Ga6AlPSb6 [Imm2], -3% biaxial strain in the (001) plane, other dimensions held | DFT-HSE06 | calculated min. direct gap: 1.133 eV | directionally averaged hole effective mass (harmonic mean): 0.187 mₑ | E(ε) − E(0): 22.24 meV atom⁻¹ | average in-plane stress (tensile positive): -4.611 GPa
monoclinic In₂SnGeO₇ [Cm] | SG4 | calculated min. direct gap: 1.787 eV
α-N [Pa3̄], at 4 GPa | DFT-r2SCAN | calculated min. direct gap: 7.290 eV; vs measured: N2 (Pa-3): optical gap 8.5 eV (film, 6 K, VUV absorption)
tetragonal K₅AgO₂Po [P4/mmm] | HISS | calculated min. direct gap: 2.773 eV | directionally averaged hole effective mass (harmonic mean): 1.034 mₑ | Voigt–Reuss–Hill shear modulus: 10.70 GPa | aggregate Young's modulus Y (VRH): 27.87 GPa | C11: 42.03 GPa | C12: 9.64 GPa
Ta2O5 [Pnma] | SCAN | calculated min. direct gap: 3.223 eV; vs measured: Ta2O5 (Amm2): band gap 4.0 eV (powder, diffuse reflectance)
rhombohedral CIn₄Cl₆O [R3m] | SCAN0 | calculated min. direct gap: 3.693 eV
rhombohedral PbSnO₃ [R3̄c], at 6 GPa | DFT-HSE06 | calculated min. direct gap: 4.194 eV; vs measured: PbSnO3 (Fd-3m) at ambient pressure: band gap 2.8 eV (powder, UV-vis diffuse reflectance)
tetragonal Ca₂Ni₂O₅ [P4/mmm] | DFT-HSE06 (remark: doubtful) | calculated min. direct gap: 0.961 eV
rhombohedral In₃Al₄P₄As₃ [R3m], at 4.5 GPa | DFT-HSE06 | calculated min. direct gap: 1.851 eV
tetragonal Mg₃Hg₂S₄Se [I4̄m2] | DFT-r2SCAN | calculated min. direct gap: 1.078 eV
monoclinic Si₃GeC₆ [Cm], uniaxial [100] strain of +2.4% | DFT-HSE06 | calculated min. direct gap: 1.675 eV | median optical transition energy: 7.908 eV
monoclinic Pb₂Cd₄Se₃Te₃ [Cm], at 1.5 GPa | DFT-r2SCAN | calculated min. direct gap: 1.379 eV
triclinic C₁₀H₁₂O₈ [P1̄], at 1.5 GPa | DSH | calculated min. direct gap: 6.957 eV
orthorhombic NaS [Cmce], sheared by +2.25% between the [100] and [010] axes | DFT-HSE06 | calculated min. direct gap: 3.088 eV | directionally averaged hole effective mass (harmonic mean): 1.470 mₑ | E(ε) − E(0): 0.256 meV atom⁻¹ | shear stress σs: 0.163 GPa
rhombohedral MgAl₂PbO₆ [R3] | BLYP | calculated min. direct gap: 1.565 eV
ScAu3O6 [P-1] | DFT-HSE06 | calculated min. direct gap: 2.551 eV
hexagonal BaHOBr [P6₃mc], using the SrHOBr cell parameters | DFT (LDA) | calculated min. direct gap: 4.653 eV
Ga2AlP3 [Cm], at 2 GPa | GLLB-SC | calculated min. direct gap: 2.576 eV
rhombohedral SrMg₂V₂O₈ [R3m] | DFT-HSE06 | calculated min. direct gap: 4.717 eV
orthorhombic Cs₂Na₂HfSe₄ [C222], using the Cs₂Na₂HfTe₄ cell parameters | DFT (LDA) | calculated min. direct gap: 2.193 eV
tetragonal CuGa₂PSe₂ [I4̄m2], using the CuIn₂PSe₂ cell parameters | HISS | calculated min. direct gap: 0.968 eV
Ge4SeTe3 [Pmc21], +3% biaxial strain in the (001) plane, other dimensions held | DFT-HSE06 | calculated min. direct gap: 0.840 eV
monoclinic Pb₄CdTe₅ [C2/m], at 6 GPa | r2SCANh | calculated min. direct gap: 1.428 eV
orthorhombic InAl₃P₃Sb [Pmm2], uniaxial [001] strain of +2% | GW (G0W0@PBE) | calculated min. direct gap: 1.544 eV
sinoite (Si₂N₂O), sheared by +3.6% between the [100] and [001] axes | TM | calculated min. direct gap: 5.058 eV
NaBaTiBiO6 [F-43m] | DFT-r2SCAN | calculated min. direct gap: 1.176 eV
triclinic C₂₈H₂₆N₄S₄ [P1̄], at 3 GPa | MVS | calculated min. direct gap: 0.865 eV
trigonal Hg₂Cd₄S₃Se₃ [P3m1], biaxially strained by +1.6% in the (0001) plane, cell otherwise fixed | DFT-HSE06 | calculated min. direct gap: 0.925 eV | E(ε) − E(0): 4.773 meV atom⁻¹ | average in-plane stress (tensile positive): 1.874 GPa
MgSiO₃ post-perovskite [Cmcm], uniaxial [100] strain of -1.2% | DD-RSH-CAM | calculated min. direct gap: 9.206 eV; vs measured: unstrained MgSiO3 (enstatite, Pbca): band gap 8.8 eV (300 K, normal-incidence specular reflectance)
RbMg3CdP3 [Pmm2], on the lattice of CsMg3CdP3 | DFT-HSE06 | calculated min. direct gap: 2.224 eV
cubic ZnTiBr₆ [Fm3̄m] | DFT-HSE06 | calculated min. direct gap: 1.612 eV
rhombohedral Hg₃Zn₄Te₇ [R3m] | DFT-r2SCAN | calculated min. direct gap: 0.329 eV